DFT results

1. Nb$_{3}$Mo$_{4}$ (R3m): HSE06 (remark: doubtful: it includes the strain energy of another functional's geometry) formation energy -0.11 eV/atom
2. MoCu$_{4}$Al$_{3}$ (P4/mmm): r2SCAN+rVV10 formation energy -0.08 eV/atom
3. NaTlFe$_{2}$Te$_{4}$ (C2): PBEsol formation energy -0.17 eV/atom
4. SnGe$_{3}$ (Pmn2$_{1}$): PET-OMat-S (machine-learned potential) formation energy 0.03 eV/atom
5. calcium metavanadate (C2/m): PBEsol formation energy -2.66 eV/atom; vs experiment: formation enthalpy -2329 kJ/mol, or -2.682 eV/atom (298 K, Kubaschewski's thermochemical tables)
6. InAl$_{2}$P$_{2}$As (Imm2): PET-OMAD-S (machine-learned potential) formation energy -0.41 eV/atom
7. LiNaMoO$_{4}$ (I$\bar{4}$): RPA@r2SCAN formation energy -2.12 eV/atom
8. CuGeBi (F-43m): r²SCAN formation energy 0.27 eV/atom
9. Ca2La4Sn2ON (I4/mmm): SevenNet-l3i5 (machine-learned potential) formation energy -1.32 eV/atom
10. CrCo2 (Fmmm): PBEsol (remark: doubtful: it relaxed to a cell whose proportions differ from the given one's by over 8%) formation energy 0.05 eV/atom
11. Cs2CdCl2Br2 (I4/mmm): WC formation energy -1.77 eV/atom
12. CsKH$_{2}$Cl$_{4}$ (I422): PBEsol formation energy -1.34 eV/atom
13. Mn$_{9}$Co$_{2}$Pt (P$\bar{3}$m1): RPA@PBEsol (remark: doubtful: it includes the strain energy of another functional's geometry) formation energy 0.03 eV/atom
14. LuTaS$_{4}$ (C2/c): HSE06 formation energy -1.45 eV/atom
15. Y2TeS (P63/mmc): LAK formation energy -1.80 eV/atom
16. NiAs-type beryllium sulfide: MACE-MPA-0+D3(BJ) (machine-learned potential) formation energy -0.65 eV/atom; vs experiment: BeS (F-43m): formation enthalpy -55.8 kcal/mol (298 K)